compound, space group, case, method, remark, result, lab value
Ru2CoNiAl4, Immm, -, PBEsol, -, formation energy per atom -0.68 eV per atom, -
CrFe2ZnO6, "R3, No. 146", -, vdW-DF-cx, -, DOS within ~0.2 eV of E_F 0.558 states/eV per atom; spin polarization around the Fermi energy -96.95 %; largest local spin magnetic moment μ_spin 3.598 μB, -
Cr3La2Si, "P63/mmc, No. 194", -, r2SCAN, -, DOS within ~0.4 eV of E_F 1.081 states/eV per atom, -
Zn2Pb3CdO6, "Cmm2, No. 35", -, r2SCAN+rVV10, -, electron effective mass m* 0.65 m_0, -
CdCu2ZnO4, Pmmm, -, rev-vdW-DF2, -, formation energy per atom -0.83 eV per atom, -
PbAu2Sb, "P4/mmm, No. 123", -, PBEsol+D3(BJ), -, DOS within ~0.2 eV of E_F 0.429 states/eV per atom; mean carrier speed at the Fermi energy 11.43 10⁵ m/s, -
Ga4Hf5, "P63/mcm, No. 193", -, HSE06, -, formation energy per atom -0.49 eV per atom, -
Pd5NiSi3, "I-4m2, No. 119", -, PET-OMat-S (machine-learned potential), without LO-TO splitting, ω_max(Γ) 346 cm-1, -
CmS2, "P21/m, No. 11", uniaxial strain ∥ [001]: -1.6%, PBEsol+SOC, -, net spin moment 0.00 μ_B/atom, -
C4N4O4Ge, "P21/c, No. 14", in the unit cell of C4N4O4Si, r2SCAN+D3(BJ), -, "⟨d_NN⟩ 1.224 angstrom; ⟨d_NN⟩ (Ge site, 4-fold coordination) 1.788 angstrom", -
C2INO, "P-1, No. 2", -, r2SCAN50, -, calculated band-gap energy 5.59 eV, -
ordered Ge0.125Si0.875, "P-4m2, No. 115", -, r2SCAN, -, volume 20.4 Å³/atom, -
Sn3Ta2S6Se4, "P3m1, No. 156", pressure: 1.5 GPa, r2SCAN+rVV10, -, volume 21.9 Å³/atom, -
Cd3Sn3S2Te4, "Pm, No. 6", -, MACE-MPA-0 (machine-learned potential), without LO-TO splitting, ω_max(Γ) 214 cm-1, -
Au2Pb3, P63/mmc, +1% biaxial strain in the (0001) plane, r2SCAN, -, DOS within ~0.2 eV of E_F 0.491 states/eV per atom; strain energy per atom 0.715 meV per atom; mean in-plane stress (negative in compression) 0.355 GPa, -
PbCoNi2, "F-43m, No. 216", -, r2SCAN, -, DOS within ~0.2 eV of E_F 0.843 states/eV per atom; mean carrier speed at the Fermi energy 4.123 10⁵ m/s; spin polarization around the Fermi energy -48.60 %; largest local spin magnetic moment μ_spin 1.778 μB, -
Lu2YLa3O9, "P3m1, No. 156", uniaxial strain ∥ [0001]: +0.5%, PBE0, -, calculated direct band gap 6.299 eV, -
GaSc5N6, "C2/m, No. 12", "ε_biax = +3% in the (001) plane, all other strains zero", PBEsol, doubtful: two programs disagree under PBEsol, strain energy per atom 30.15 meV per atom, -
LaPt3Ge, P4mm, -, PBEsol, -, volume 18.9 Å³/atom, -
BaCa2InO4F, I4/mcm, -, SevenNet-0 (machine-learned potential), -, compression modulus 80 GPa, -
TlGa2, I4/mmm, -, LDA, -, volume 21.2 Å³/atom, -
Sr2TeSe2, "I4/mmm, No. 139", pressure: 4 GPa, AM05, -, electron effective mass m* 0.31 m_0, -
HfSbS4, "C2/m, No. 12", -, HSE06+D3(BJ), -, DOS within ~0.2 eV of E_F 0.224 states/eV per atom, -
SnMnTl2Te4, "I-42m, No. 121", -, WC, -, net spin moment 0.00 μ_B/atom, -
SnVTeS2Se, "Cm, No. 8", -, HSE06, doubtful: it includes the strain energy of another functional's geometry, formation energy per atom -0.54 eV per atom, -
ordered Cd0.4Hg0.4Zn0.2Se, "I-4m2, No. 119", -, PET-OMAD-S (machine-learned potential), -, compression modulus 53 GPa, -
Ta2AuNiCu2In2, P-4m2, -, BLYP, -, DOS within ~0.2 eV of E_F 0.556 states/eV per atom, -
SnAu2K2Te4, "C222, No. 21", -, r2SCAN, -, optical reflectance for 589 nm light 32.95 %; optical constant n at 589 nm 3.457; extinction coefficient k at 589 nm 0.870; optical constant n at 193 nm 1.704; extinction coefficient k at 193 nm 1.881, -
ordered Ba1.5Sr0.5GeO3, "P-3m1, No. 164", "biaxial ε_∥ = +2%, (10-10) plane", B1WC, -, calculated direct band gap 3.057 eV, -
AlLaAs2O6, "R-3, No. 148", -, HSE06+BSE, doubtful, E_B of the lowest-lying direct exciton 0.858 eV; first bright exciton energy E_X 3.788 eV; n(589 nm) with excitonic effects 2.267, -
Au2InSb, "P4/mmm, No. 123", -, LDA, -, formation energy per atom 0.01 eV per atom, -
BiCuBa, "P63/mmc, No. 194", -, PBEsol, -, volume 29.7 Å³/atom, volume = 30.43 Å³/atom (diffraction)